DFT results

Ti$_{3}$Mn$_{3}$GeAs$_{2}$ (space group P-62m)
functional: r2SCAN meta-GGA
largest atom-resolved magnetic moment: 3.30 μB
spontaneous magnetization: 0.67 T
magnitude of the spin polarization at the Fermi level: 23 %
min(E$_{non}$-FM) − E$_{FM}$: 45 meV per magnetic atom

MnFe$_{2}$P$_{6}$ (space group P2/m)
functional: DFT (PBE)
largest atom-resolved magnetic moment: 1.06 μB
spontaneous magnetization: 0.10 T
magnitude of the spin polarization at the Fermi level: 99 %
min(E$_{non}$-FM) − E$_{FM}$: 1 meV per magnetic atom

KNi$_{2}$TeO$_{6}$ (space group P2$_{1}$)
functional: DFT (PBE)
largest atom-resolved magnetic moment: 1.51 μB
spontaneous magnetization: 0.00 T
min(E$_{non}$-FM) − E$_{FM}$: -8 meV per magnetic atom

Na2CuMnO4 (space group C2/m)
functional: r²SCAN+U
remark: the magnetic order is undecided
largest atom-resolved magnetic moment: 2.69 μB
spontaneous magnetization: 0.29 T
min(E$_{non}$-FM) − E$_{FM}$: -46 meV per magnetic atom

Y6Co6Ni16Zn (space group Fm-3m)
functional: r2SCAN meta-GGA
largest atom-resolved magnetic moment: 1.84 μB
spontaneous magnetization: 0.38 T
magnitude of the spin polarization at the Fermi level: 24 %
min(E$_{non}$-FM) − E$_{FM}$: 33 meV per magnetic atom

BaMn$_{2}$P$_{2}$ (space group I4/mmm)
functional: r2SCAN meta-GGA
largest atom-resolved magnetic moment: 3.70 μB
spontaneous magnetization: 0.00 T
min(E$_{non}$-FM) − E$_{FM}$: -506.5 meV per magnetic atom
experiment: ordered moment = 4.2 μB (ThCr2Si2-type tetragonal, powder, for Mn, neutron diffraction)

Fe(OH)Cl (space group Cmc2$_{1}$)
functional: r²SCAN+U+rVV10
largest atom-resolved magnetic moment: 3.46 μB
spontaneous magnetization: 0.00 T
min(E$_{non}$-FM) − E$_{FM}$: -1 meV per magnetic atom

CuNi$_{4}$O$_{8}$ (space group Cm)
functional: r²SCAN+U
remark: the magnetic order is undecided
largest atom-resolved magnetic moment: 1.60 μB
spontaneous magnetization: 0.09 T

HgFeOF$_{2}$ (space group I4$_{1}$22)
functional: r²SCAN+U
largest atom-resolved magnetic moment: 4.00 μB
spontaneous magnetization: 0.00 T
min(E$_{non}$-FM) − E$_{FM}$: -128 meV per magnetic atom

CoFe$_{4}$GaO$_{8}$ (space group P2/m)
functional: r²SCAN+U
largest atom-resolved magnetic moment: 3.98 μB
spontaneous magnetization: 1.24 T
min(E$_{non}$-FM) − E$_{FM}$: -55 meV per magnetic atom

rhombohedral chromium(III) chloride
functional: r²SCAN+U+rVV10
remark: the magnetic order is undecided
largest atom-resolved magnetic moment: 2.74 μB
spontaneous magnetization: 0.39 T
min(E$_{non}$-FM) − E$_{FM}$: 0.0 meV per magnetic atom
experiment: ordered moment = 2.86 μB (for Cr, at 5.5 K, by neutron diffraction, on a single crystal), saturation magnetisation = 0.39 T (BiI3 type)

La$_{3}$Re$_{2}$O$_{10}$ (space group C2/m)
functional: DFT (PBE)
largest atom-resolved magnetic moment: 0.15 μB
spontaneous magnetization: 0.00 T
min(E$_{non}$-FM) − E$_{FM}$: -1 meV per magnetic atom